Computed values

Task: estimate the SevenNet-0 (machine-learned potential) result for In4PAs3 [Amm2].
Answer: average volume per atom 28.7 Å³ per atom

Task: estimate the DFT-PBE result for γ′-Fe3PdN.
Answer: mean density of states in a window of roughly ±0.2 eV centred on EF 0.808 states/eV per atom, spin polarization near the Fermi level -63.07 % and max. atomic spin moment ms 2.366 μ_B

Task: estimate the DFT-r2SCAN result for MgMn6Sn6 [P6/mmm] (NSP calculation).
Answer: total energy relative to the ferromagnetically initialized calculation 1125 meV per Mn atom

Task: estimate the DFT (LDA) result for TiAl2 [Cmmm] (+2% [010] uniaxial strain).
Answer: average volume per atom 15.3 Å³ per atom
Measurements on unstrained TiAl2 (Cmmm) find a volume of 16.09 Å³/atom (diffraction).

Task: estimate the DFT-PBE result for Mg2SiO4 [Fd-3m] (strained +1.8% in shear between [001] and [110]).
Answer: conduction-band effective mass 0.38 m_0

Q: What does PBE+D3(BJ) give for monoclinic Cu2SnS3 (remark: doubtful: it includes the strain energy of another functional's geometry)?
A: The formation enthalpy is -0.40 eV atom⁻¹.
Measurements on it find a formation enthalpy of -264 kJ/mol, or -0.456 eV per atom (from its formation enthalpy from sulphides).

Q: What does DFT-PBEsol give for a sheet of W2Se3S (remark: doubtful)?
A: The valence band maximum below the vacuum level is 5.12 eV.

Task: estimate the optB88-vdW result for Zn2SnSiO6 [R3] (remark: doubtful: it includes the strain energy of another functional's geometry).
Answer: formation enthalpy -2.01 eV atom⁻¹

Q: What does DFT-PBEsol give for Rb2BrI [P4/mmm]?
A: The formation enthalpy is -1.73 eV atom⁻¹.

Q: What does DFT-PBEsol give for TaNbNi2Al4 [Cm] (+2.25% biaxial strain in the (001) plane, other dimensions held)?
A: The mean nearest-neighbor separation is 2.665 angstrom, the min. Ni–1NN distance is 2.628 angstrom and the distance from Ni to its farthest first-shell neighbor is 2.952 angstrom.

Q: What does DFT-r2SCAN give for ScInO3 [R3c]?
A: The conduction-band effective mass is 0.40 m_0.

Q: What does PET-OMat-S (machine-learned potential) give for CoCu [Pmmn] (remark: without LO-TO splitting)?
A: The highest optical phonon frequency at Γ is 266 cm⁻¹.

Q: What does revPBE give for Mo2Si [I4/mcm]?
A: The mean density of states in a window of roughly ±0.2 eV centred on EF is 0.747 states/eV per atom.

Task: estimate the DFT-r2SCAN result for Ta2WCN2 [Pm] (+1.2% uniaxial strain along [001]).
Answer: average volume per atom 11.4 Å³ per atom

Q: What does DFT-r2SCAN give for Sc4InN5 [C2/m] (-1% (001) biaxial strain)?
A: The conduction-band effective mass is 0.40 m_0.

Task: estimate the DFT-PBEsol result for HVO2 [Cmcm].
Answer: magnetic moment 0.50 μB/atom

Task: estimate the MEAM (force field) result for Fe3CoNi8 [P2/m].
Answer: frequency of the lowest Γ-point optical mode (negative values denote imaginary frequencies) 123.7 cm⁻¹

Q: What does LAK give for NaCdBO3 [C2/c] (in the NaMgBO3 lattice)?
A: The hole eff. mass (directional harmonic avg.) is 1.385 m_0.

Task: estimate the revPBE result for a sheet of CrOCl.
Answer: calculated VBM–CBM gap 0.97 eV

Q: What does PBE+SOC give for Ag3In3AuSb [Pmm2] (remark: doubtful: the k-mesh, or the interpolation on it, may be too coarse)?
A: The mean density of states in a window of roughly ±0.2 eV centred on EF is 0.330 states/eV per atom.

Task: estimate the PET-OMat-S (machine-learned potential) result for Mg2SnO4 [Pbam].
Answer: elastic-constant Debye temperature TD 544.6 K

Task: estimate the DFT (LDA) result for Sn2NF [Pmn2_1] (-1% [100] uniaxial strain).
Answer: average volume per atom 17.4 Å³ per atom

Task: estimate the DFT-PBE result for TiN [Fm-3m] (on the lattice of InN).
Answer: mean density of states in a window of roughly ±0.2 eV centred on EF 0.704 states/eV per atom, mean carrier speed at the Fermi energy 4.687 10⁵ m/s, elastic stiffness coefficient c11 40.44 GPa, elastic stiffness coefficient c12 42.56 GPa and elastic stiffness coefficient c44 110.7 GPa

Task: estimate the GW (G0W0@LDA) result for ZrPtSi [F-43m] (-1.5% (001) biaxial strain).
Answer: calculated min. direct gap 2.452 eV

Task: estimate the DFT-PBEsol result for ScPb2TaO6 [Pmm2] (remark: doubtful).
Answer: hole eff. mass (directional harmonic avg.) 0.527 m_0

Task: estimate the PBE+D3(BJ) result for HfSTe [P3m1].
Answer: a 3.734 angstrom, c-axis lattice parameter 6.241 angstrom, ρ_calc 7.451 g/cm3 and mean nearest-neighbor separation 2.647 angstrom

Task: estimate the PET-OMat-S+D3(BJ) (machine-learned potential) result for ZnHgCl4 [P-4m2].
Answer: formation enthalpy -1.07 eV atom⁻¹

Q: What does DFT-PBE give for SnGePb6 [P-42m]?
A: The average volume per atom is 40.3 Å³ per atom.

Q: What does PET-OMat-S (machine-learned potential) give for HfGe4SiN8 [C2/m] (-0.75% [001] uniaxial strain)?
A: The strain energy is 0.687 meV per atom and the tension-positive uniaxial stress is -2.835 GPa.

Task: estimate the MACE-MPA-0 (machine-learned potential) result for Sr2NbSnO6 [P4/mmm].
Answer: average volume per atom 13.8 Å³ per atom

Q: What does MACE-MPA-0 (machine-learned potential) give for Y2Si3N4O3 melilite?
A: The bulk modulus is 167 GPa.

Task: estimate the DFT-PBEsol result for L10 NiFe [P4/mmm] (+5.4% shear strain between [110] and [001]).
Answer: mean nearest-neighbor separation 2.416 angstrom, min. Ni–1NN distance 2.416 angstrom and distance from Ni to its farthest first-shell neighbor 2.550 angstrom